Computed values

AgCoCu₄ (No. 99) was studied in WC, where its density of states N(E) averaged over approximately E_F ± 0.2 eV equals 0.636 states/eV per atom, its spin polarization near the Fermi level equals -55.18 % and its largest atomic spin magnetic moment equals 1.673 μ_B.

Within HISS, Y2ScCu3 (P4/mmm) is found to have a density of states N(E) averaged over approximately E_F ± 0.2 eV of 0.473 states/eV per atom.

Within GGA-PBEsol, the AlNi₅Pt₆(100) surface (No. 12) (thickness t = 19.4 Å) is found to have a density of states N(E) averaged over approximately E_F ± 0.2 eV of 1.353 states/eV per atom, a spin polarization near the Fermi level of -46.08 % and a largest atomic spin magnetic moment of 0.672 μ_B.

the Cu₃Mg₂P(10-10) surface (No. 194) (thickness t = 12.9 Å) was studied in HISS, where its density of states N(E) averaged over approximately E_F ± 0.2 eV equals 0.137 states/eV per atom.

Within rev-vdW-DF2, the (111) surface of Zr2Ir6B (Fm-3m) (18.6 Å film) is found to have a density of states N(E) averaged over approximately E_F ± 0.2 eV of 0.421 states/eV per atom.

Within rVV10, Br₆CuPd (No. 12) is found to have a density of states N(E) averaged over approximately E_F ± 0.2 eV of 0.402 states/eV per atom, a spin polarization near the Fermi level of -6.77 %, an arithmetic mean of the Voigt and Reuss shear moduli of 9.07 GPa, an E_Hill of 23.32 GPa, a largest atomic spin magnetic moment of 0.213 μ_B and a ν_H of 0.286.

Within r2SCAN+rVV10, the CrRh₂(0001) surface (No. 194) (thickness t = 19.1 Å) is found to have a density of states N(E) averaged over approximately E_F ± 0.2 eV of 0.728 states/eV per atom.

The (100) surface of Nb2MoGa2 (P4/mbm) (10.1 Å film) was studied in HSE, where its density of states N(E) averaged over approximately E_F ± 0.2 eV equals 0.502 states/eV per atom.

Within r²SCAN, In₃RhSn₂Sr₃ (No. 189) is found to have a density of states N(E) averaged over approximately E_F ± 0.2 eV of 0.627 states/eV per atom.

Within HSE, the AuCu₃(100) surface (No. 139) (thickness t = 5.6 Å) (remark: doubtful) is found to have a density of states N(E) averaged over approximately E_F ± 0.2 eV of 0.239 states/eV per atom.

the AgCaLaY(110) surface (No. 99) (thickness t = 10.2 Å) was studied in GAM, where its density of states N(E) averaged over approximately E_F ± 0.2 eV equals 1.351 states/eV per atom.

Ag₄Ge₂Sr (No. 65) was studied in HSE, where its density of states N(E) averaged over approximately E_F ± 0.2 eV equals 0.293 states/eV per atom.

Within GGA-PBEsol, the (11-20) surface of SrIr2CuGa4 (R-3m) (8.5 Å film) (remark: doubtful) is found to have a density of states N(E) averaged over approximately E_F ± 0.2 eV of 0.394 states/eV per atom.

Within vdW-DF3-opt1, the ordered Sr₀.₅Ca₀.₅Ga(010) surface (No. 38) (thickness t = 8.2 Å) is found to have a density of states N(E) averaged over approximately E_F ± 0.2 eV of 0.661 states/eV per atom.

Within DFT-LDA, Cu₂Mg₄Y₃ (No. 12) (remark: doubtful) is found to have a density of states N(E) averaged over approximately E_F ± 0.2 eV of 0.698 states/eV per atom.

the CuMgPd₂(110) surface (No. 225) (thickness t = 4.3 Å) was studied in r2SCAN+SOC, where its density of states N(E) averaged over approximately E_F ± 0.2 eV equals 0.279 states/eV per atom.

The (100) surface of Ni2Si (P4/nmm) (11.9 Å film) was studied in r2SCAN+rVV10, where its density of states N(E) averaged over approximately E_F ± 0.2 eV equals 0.352 states/eV per atom.

the rock-salt PuSb(110) surface (thickness t = 10.9 Å) was studied in BLYP, where its density of states N(E) averaged over approximately E_F ± 0.2 eV equals 3.579 states/eV per atom, its spin polarization near the Fermi level equals 94.37 % and its largest atomic spin magnetic moment equals 5.275 μ_B.

Within GGA-PBEsol, Cl₂F₄Rb₂W (No. 12) is found to have a density of states N(E) averaged over approximately E_F ± 0.2 eV of 1.186 states/eV per atom, an arithmetic mean of the Voigt and Reuss shear moduli of 7.34 GPa, an E_Hill of 19.12 GPa, a ν_H of 0.302, a longitudinal sound velocity v_l (polycrystalline) of 2.441 km/s and a transverse acoustic velocity v_T in polycrystalline form of 1.299 km/s.

Within GGA-PBEsol, UCu2Si2 (I4/mmm) is found to have a density of states N(E) averaged over approximately E_F ± 0.2 eV of 1.376 states/eV per atom, a spin polarization near the Fermi level of 72.34 % and a largest atomic spin magnetic moment of 1.900 μ_B. In experiments on it, the ordered moment is 2 μB (for U, neutron powder diffraction).

LaNiP₂V (No. 119) was studied in r²SCAN, where its density of states N(E) averaged over approximately E_F ± 0.2 eV equals 0.327 states/eV per atom, its spin polarization near the Fermi level equals 60.67 % and its largest atomic spin magnetic moment equals 1.518 μ_B.

Within r²SCAN, the Co₂Ti₃W(101) surface (No. 123) (thickness t = 11.5 Å) is found to have a density of states N(E) averaged over approximately E_F ± 0.2 eV of 0.993 states/eV per atom.

Within HSE, the Ru₄Ta₅W(110) surface (No. 123) (thickness t = 9.0 Å) is found to have a density of states N(E) averaged over approximately E_F ± 0.2 eV of 0.463 states/eV per atom.

Within GGA-PBEsol, the AlIr₂SrTa(100) surface (No. 119) (thickness t = 8.4 Å) is found to have a density of states N(E) averaged over approximately E_F ± 0.2 eV of 0.783 states/eV per atom.